Computed values

Crystal, Space group, Case, Method, Remark, Result, observed
CoHf2N, "Cmcm, no. 63", -, r²SCAN, -, mean density of states in a window of roughly ±0.2 eV centred on EF 0.623 states/eV per atom, -
CuGaSnTe4, "I-4, no. 82", -, vdW-DF-cx, doubtful: it includes the strain energy of another functional's geometry, ΔHf -0.2 eV atom⁻¹, -
NbZrCN, Pmm2, -, HSE, -, min. optical phonon freq. at Γ (imag. as negative) 159.6 1/cm, -
CdH6RuSr, "Cm, no. 8", -, r²SCAN, without LO-TO splitting, highest optical phonon frequency at Γ 1878 1/cm, -
Nb3Ni2PdTi6, "Cmmm, no. 65", -, GGA-PBEsol, doubtful: it relaxed to a cell whose proportions differ from the given one's by over 8%, incompressibility 156 GPa, -
AsAuPt6, "Fm-3m, no. 225", on the lattice of Pt6AuSb, HISS, -, min. optical phonon freq. at Γ (imag. as negative) -140.2 1/cm, -
CrFeHf2Mn2, "C2/m, no. 12", -, r²SCAN, doubtful, min. optical phonon freq. at Γ (imag. as negative) 136.4 1/cm, -
As2Na2Th, "P-3m1, no. 164", +1.2% biaxial strain in the (11-20) plane, r²SCAN+SOC, -, computed band gap Eg 1.5 eV, -
GaBP2, P3m1, "+2.4% biaxial strain in the (10-10) plane, other dimensions held", r²SCAN, -, energy relative to the unstrained structure 16.40 meV per atom; mean in-plane stress σ∥ (positive = tensile) 6.639 GPa, -
GaIn5P4Sb2, "C222, no. 21", -, MACE-MPA-0+D3(BJ) (machine-learned potential), -, ΔHf -0.1 eV atom⁻¹, -
FH2Li3, "Immm, no. 71", -, r²SCAN, -, hole effective mass mh* harmonically averaged over directions 0.930 m_0, -
VTaNb, I4mm, -, HSE, -, min. optical phonon freq. at Γ (imag. as negative) 145.0 1/cm, -
M-type LuO4Ta, -, -0.5% uniaxial strain along [001], GGA-PBEsol, -, total (electronic + ionic) dielectric constant 20, "unstrained LuO4Ta (M'-type fergusonite, P2/a, P2/c): static permittivity 16.2 (ceramic, 300 K, infrared reflectivity fit)"
InAl2P2As, I-4m2, -3.6% uniaxial strain along [110], HSEsol, -, computed band gap Eg 1.8 eV, -
CaLa3, P-6m2, on the lattice of CaY3, HSE, -, computed band gap Eg 0.0 eV, -
4H-S2Sn, -, -, CHGNet 0.3.0+D3(BJ) (machine-learned potential), -, atomic volume 22 Å³ per atom, -